{"compound": "rock-salt CdS", "system": "Lu incorporated on the Cd sublattice (LuCd), doped with 12.5% lutetium", "method": "PBEsol", "calculated widest band gap in the vicinity of the Fermi level [eV]": 0.286, "calculated gap between the highest occupied and lowest unoccupied levels [eV]": 0.000, "experiment": "undoped CdS (hexagonal (greenockite)): band gap 2.42 eV (direct)"}
{"compound": "monoclinic In₂Ge₂O₇", "system": "Cr incorporated on the Ge sublattice (CrGe), site fraction 1/8", "method": "evGW@r²SCAN", "remark": "doubtful", "calculated widest band gap in the vicinity of the Fermi level [eV]": 2.710, "experiment": "undoped In2Ge2O7 (C2/m): band gap 4.43 eV"}
{"compound": "orthorhombic In1 Mg1 S4 Sc1", "space_group": "Imma", "system": "As incorporated on the S sublattice (AsS) (next to 1 In, 2 Mg and 1 Sc), site fraction 1/16", "method": "GW (G₀W₀@HSE06)", "remark": "doubtful", "calculated widest band gap in the vicinity of the Fermi level [eV]": 1.073, "calculated gap between the highest occupied and lowest unoccupied levels [eV]": 1.073}
{"compound": "tetragonal Mg1 S1 Se2 Zn2", "space_group": "I-4m2", "system": "Te incorporated on the Se sublattice (TeSe), site fraction 1/10", "method": "r²SCAN+D3(BJ)", "calculated widest band gap in the vicinity of the Fermi level [eV]": 2.356, "calculated gap between the highest occupied and lowest unoccupied levels [eV]": 2.356}
{"compound": "6H-ZnS", "space_group": "P63mc", "system": "Se substituting for Zn (site 2 of 3), 1 in 18", "method": "HSE06", "calculated widest band gap in the vicinity of the Fermi level [eV]": 2.230, "calculated gap between the highest occupied and lowest unoccupied levels [eV]": 2.230, "experiment": "undoped ZnS (6H, P63mc): band gap 3.84 eV"}
{"compound": "monoclinic ordered MgSiP₁.₅As₀.₅", "space_group": "C2", "method": "HSE06", "calculated widest band gap in the vicinity of the Fermi level [eV]": 1.957, "calculated gap between the highest occupied and lowest unoccupied levels [eV]": 1.957}
{"compound": "monoclinic Cl2 O2 Pb2 Sr1", "space_group": "C2/m", "method": "M06-SX", "calculated widest band gap in the vicinity of the Fermi level [eV]": 3.583, "calculated gap between the highest occupied and lowest unoccupied levels [eV]": 3.583}
{"compound": "monoclinic Lu1 O3 Y1", "space_group": "Cm", "system": "Zr incorporated on the Lu sublattice (ZrLu) (site 2 of 3), site fraction 1/6", "method": "r²SCAN+rVV10", "calculated widest band gap in the vicinity of the Fermi level [eV]": 3.779, "calculated gap between the highest occupied and lowest unoccupied levels [eV]": 0.551}
{"compound": "monoclinic Cu2 O10 P2 U1", "space_group": "C2/m", "system": "neutral vacant O site (VO) (site 1 of 4), periodic cell with 30 atoms", "method": "HSE06", "remark": "doubtful", "calculated widest band gap in the vicinity of the Fermi level [eV]": 1.002}
{"compound": "triclinic In2 S3", "space_group": "P1", "system": "Te incorporated on the S sublattice (TeS) (site 2 of 3), site fraction 1/21", "method": "HSE06+D3(BJ)", "calculated widest band gap in the vicinity of the Fermi level [eV]": 1.657, "calculated gap between the highest occupied and lowest unoccupied levels [eV]": 1.657, "experiment": "undoped In2 S3 (I41/amd): band gap 2.12 eV (powder, optical characterisation)"}
{"compound": "tetragonal PbTiO₃", "system": "Lu incorporated on the Ti sublattice (LuTi), site fraction 1/8", "method": "HSE06", "calculated widest band gap in the vicinity of the Fermi level [eV]": 3.123, "calculated gap between the highest occupied and lowest unoccupied levels [eV]": 0.000}
{"compound": "tetragonal ordered In₀.₂Al₀.₈P₀.₄As₀.₆", "space_group": "I-4m2", "system": "neutral P-on-Al antisite defect (PAl) (site 2 of 2), periodic cell with 30 atoms", "method": "DD-r²SCANH", "calculated widest band gap in the vicinity of the Fermi level [eV]": 0.742, "calculated gap between the highest occupied and lowest unoccupied levels [eV]": 0.627}
{"compound": "S1 Te1 W1", "system": "neutral W-on-Te antisite defect (WTe) in a sheet, periodic cell with 48 atoms", "method": "PBEsol", "remark": "doubtful", "calculated widest band gap in the vicinity of the Fermi level [eV]": 0.882}
{"compound": "SrTiF5", "space_group": "C2/c", "method": "HSE06", "calculated widest band gap in the vicinity of the Fermi level [eV]": 4.124, "calculated gap between the highest occupied and lowest unoccupied levels [eV]": 3.411, "largest local spin magnetic moment μ_spin [μB]": 0.909}
{"compound": "tetragonal Ba1 Na2 Se4 Si1", "space_group": "I-42m", "method": "GW (G₀W₀@PBE)", "calculated widest band gap in the vicinity of the Fermi level [eV]": 3.513, "calculated gap between the highest occupied and lowest unoccupied levels [eV]": 3.513}
{"compound": "monoclinic Ge7 S2 Se1 Te4", "space_group": "Cm", "method": "BEEF-vdW", "calculated widest band gap in the vicinity of the Fermi level [eV]": 0.263, "calculated gap between the highest occupied and lowest unoccupied levels [eV]": 0.263}